Calculations on Au4TeSe5 (space group I4/m) (on the lattice of Ag4TeSe5) with BEEF-vdW yield a calculated band gap of 0.0 eV.
With AM05, we obtain for CuAgSb2N4 (space group I-4) a calculated band gap of 0.0 eV.
Calculations on IrN2 (space group P21/c, No. 14) (under biaxial strain of -1.5% in the (100) plane) with TM yield a calculated band gap of 0.4 eV.
Calculations on AgAlS2 (space group Ama2, No. 40) with GGA-PBEsol yield a calculated band gap of 0.2 eV. Experimentally, AgAlS2 (I-42d) has a band gap of 3.19 eV (the energy of the direct band-edge exciton, at 300 K, by thermoreflectance spectroscopy, on a single crystal).
With HSE, we obtain for Pt (space group R-3m, No. 166) (under biaxial strain of -1% in the (0001) plane) a calculated band gap of 0.0 eV. Measurements on unstrained Pt (Fm-3m) find a band gap of 0 eV (a metal, no gap).
Calculations on Tl4C2SeS5 (space group C2, No. 5) with HSE yield a calculated band gap of 2.5 eV.
Calculations on Fr2NaLiSe2 (space group P-4m2, No. 115) (uniaxial [100] strain of +1.5%) with sX-LDA yield a calculated band gap of 2.2 eV.
With B1WC, we obtain for Ca2OS (space group I-42d, No. 122) a calculated band gap of 4.1 eV.
With CAM-B3LYP, we obtain for C20H14N4 (space group P-1, No. 2) (6 GPa) a calculated band gap of 5.0 eV.
Calculations on SrCaPd2Al4Si2 (space group C2) (-2.4% biaxial strain in the (100) plane) with HSE03+SOC yield a calculated band gap of 0.0 eV.
With GGA-PBEsol, we obtain for NbV3Mo2Si2 (space group Pmm2) a calculated band gap of 0.0 eV.
With DFT-LDA, we obtain for Ta2SnO6 (space group C2/c) (at 10 GPa) a calculated band gap of 2.0 eV.
Calculations on Li2PtH6 (space group Fm-3m, No. 225) (uniaxial [110] strain of -1%) with r²SCAN yield a calculated band gap of 3.2 eV.
With GGA-PBEsol, we obtain for Si (space group C2/m) (+1.2% biaxial strain in the (010) plane) a calculated band gap of 0.3 eV. Experiment gives unstrained Si (phase not stated) a band gap of 1.1 eV (indirect, bulk).
With r²SCAN, we obtain for GdCoGe3 (space group I4mm) (on the lattice of LaCoGe3) a calculated band gap of 0.0 eV.
Calculations on MgCu5 (space group P-62m, No. 189) with SCAN yield a calculated band gap of 0.0 eV.